Measurements on unstrained FeB (Pnma) find an ordered moment of 1.1 μB (for Fe, 4 K, magnetisation). β-FeB (+2.4% (100) biaxial strain, out-of-plane dimension fixed) was studied in PBE, where its mean density of states in a window of roughly ±0.2 eV centred on E$_{F}$ equals 0.877 states/eV per atom, its spin polarisation in the vicinity of the Fermi level equals -64.90 %, its largest on-site spin moment equals 1.283 Bohr magnetons and its average in-plane stress (tensile positive) equals 14.40 GPa.
Within PBE, Nb$_{2}$Li$_{16}$N$_{8}$O (R-3) ((11-20)-plane biaxial strain: -0.75%) is found to have a computed smallest valence-to-conduction band gap at the same k-point of 3.535 eV.
Hf3Co4Ni2Si6 (C2/m) was studied in PET-OMat-S (machine-learned potential), where its elastic Debye temperature θ$_{D}$ equals 436.9 K.
Experimentally, unstrained RbCl (NaCl structure, Fm-3m) has a band gap of 8.5 eV. CsCl-type RbCl (uniaxial strain ε = +2.4% along [110]) was studied in HSE06@PBE, where its computed E$_{gap}$ equals 6.36 eV.
Al$_{2}$NiRu (P4/mmm) was studied in PBE, where its heat of formation equals -0.69 eV per atom.
Within PBE+U, BiV$_{3}$Sc$_{2}$O$_{9}$ (Cmc2$_{1}$) is found to have an average volume per atom of 12.4 Å^3/atom.
Within PBE, InLiSeTe (I2$_{1}$2$_{1}$2$_{1}$) is found to have a direction-averaged hole mass m$_{h}$ (harmonic mean) of 0.390 m_e.
Within LDA, Al$_{2}$TiLaO$_{6}$ (I-42m) (remark: doubtful: it includes the strain energy of another functional's geometry) is found to have a heat of formation of -3.25 eV per atom.
GaAl2As3 (Imm2) (+1% biaxial strain in the (001) plane) was studied in HSE06@PBE, where its computed E$_{gap}$ equals 1.96 eV.
Within PBE, CoMnV$_{2}$As$_{2}$ (R3m) ((11-20)-plane biaxial strain: -3%) is found to have a strain-induced change in total energy of 27.24 meV/atom and an average in-plane stress (tensile positive) of -10.94 GPa.
Within Stillinger-Weber (force field), 10H-ZnS (P63mc) (+1.5% biaxial strain in the (0001) plane, other dimensions held) is found to have a strain-induced change in total energy of 4.395 meV/atom and an average in-plane stress (tensile positive) of 2.269 GPa.
Within PBEsol, PdPt3 (Pmmm) is found to have a mean density of states in a window of roughly ±0.2 eV centred on E$_{F}$ of 1.804 states/eV per atom and an avg. Fermi velocity v$_{F}$ of 3.065 10⁵ m/s.
A 2D slab of HfSe$_{2}$ was studied in HSEsol, where its computed smallest valence-to-conduction band gap at the same k-point equals 2.177 eV.
ScIn$_{3}$Cu$_{4}$O$_{8}$ (P2/m) (at the lattice parameters of Cu$_{4}$In$_{3}$GaO$_{8}$) was studied in PBEsol, where its computed smallest valence-to-conduction band gap at the same k-point equals 0.780 eV.
ZnHg4S5 (I-4m2) was studied in PBEsol, where its G$_{VRH}$ equals 18.16 GPa, its modulus of elasticity (Hill average) equals 49.74 GPa, its C11 equals 92.32 GPa, its C12 equals 39.49 GPa, its C13 equals 57.26 GPa and its C33 equals 79.04 GPa.
Within r2SCAN, Ir2CoNiAl4 (P4/mmm) is found to have a net magnetization of 0.06 μ_B/atom.
Al$_{2}$Mo$_{3}$Ti$_{3}$C$_{4}$ (P3m1) ((10-10)-plane biaxial strain: +1%) was studied in PET-OMat-S (machine-learned potential), where its average volume per atom equals 12.7 Å^3/atom.
Within GFN1-xTB (tight binding), ZrSi$_{5}$N$_{8}$ (I-4) (at the lattice parameters of GeSi$_{5}$N$_{8}$) (remark: doubtful) is found to have a direction-averaged hole mass m$_{h}$ (harmonic mean) of 3.260 m_e.
Within PET-MAD-S 1.6 (machine-learned potential), W$_{5}$V$_{2}$N$_{7}$ (Amm2) is found to have a bulk modulus B of 332 GPa.
Within PBE+D3(BJ), Mo$_{3}$NbS$_{7}$Se (P3m1) (+1% (0001) biaxial strain, out-of-plane dimension fixed) (remark: doubtful) is found to have a mean density of states in a window of roughly ±0.4 eV centred on E$_{F}$ of 0.191 states/eV per atom.
When Cu9CeMg2 (P63/mmc) is measured, a = 5.05, c = 16.29 Å (hexagonal, ordered CeNi3-derived, 300 K, powder x-ray diffraction). Cu$_{9}$CeMg$_{2}$ (P6$_{3}$/mmc) was studied in LDA, where its a equals 4.910 angstrom, its unit-cell edge length c equals 15.77 angstrom, its mass per unit volume equals 7.674 g/cc and its ⟨d$_{NN}$⟩ equals 2.517 angstrom.
Within PBE+D3(BJ), Ge$_{2}$CO$_{2}$ (I-4m2) (+1% (001) biaxial strain, out-of-plane dimension fixed) is found to have a strain-induced change in total energy of 2.107 meV/atom and an average in-plane stress (tensile positive) of 3.045 GPa.
Al3Ga3WO12 (R3) was studied in r2SCAN, where its average volume per atom equals 9.6 Å^3/atom.
Within PBEsol, Zn$_{2}$MgO$_{3}$ (R3) ((0001)-plane biaxial strain: +1.6%) is found to have an a of 5.723 angstrom, a unit-cell edge length c of 15.25 angstrom, a mass per unit volume of 4.679 g/cc, a ⟨d$_{NN}$⟩ of 1.983 angstrom, a minimum distance from Mg to its nearest neighbors of 1.978 angstrom and a maximum first-shell Mg–neighbour separation r$_{max}$ of 1.996 angstrom.